LDA gives fluorite-type SnO2 [Fm-3m] (on the lattice of ZrO2) (remark: doubtful) a computed lowest direct band-gap energy E_dir of 1.892 eV. When unstrained SnO2 (rutile, P42/mnm) is measured, the band gap is 3.7 eV (0 K).
PBE predicts that La2YLuO6 [P3m1] (at 1.5 GPa) has a computed lowest direct band-gap energy E_dir of 3.594 eV.
HSEsol gives a 2D slab of ScBiSeTe2 (uniaxially strained by +4.8% along a shortest lattice vector, transverse dimensions unchanged) a computed lowest direct band-gap energy E_dir of 1.479 eV.
HSE06 predicts that cubic lead hafnate has a computed lowest direct band-gap energy E_dir of 3.530 eV. Experimentally, PbHfO3 (perovskite, Pbam) has a band gap of 3.4 eV (optical measurement).
PBE predicts that trigonal Al2ScYO6 [P-3m1] (+1% biaxial (10-10) strain at constant perpendicular cell length) has a computed lowest direct band-gap energy E_dir of 3.985 eV.
HSE06@PBE predicts that tetragonal Zn4GeSiO8 [I-4] (+0.75% strain applied along the [001] axis) has a computed lowest direct band-gap energy E_dir of 4.341 eV.
PBEsol predicts that MnGa2O4 [Fd-3m] (+3% uniaxial strain along [110]) has a computed lowest direct band-gap energy E_dir of 0.820 eV.
GW (G0W0@PBEsol) predicts that monoclinic ordered W0.5Mo0.5S2 [Pm] (biaxially strained by +2.25% in the (001) plane) has a computed lowest direct band-gap energy E_dir of 1.951 eV. Measurements on unstrained W0.5Mo0.5S2 (alloy, P63/mmc) find a smallest direct gap of 1.86 eV (300 K, A exciton transition energy, exciton binding not added).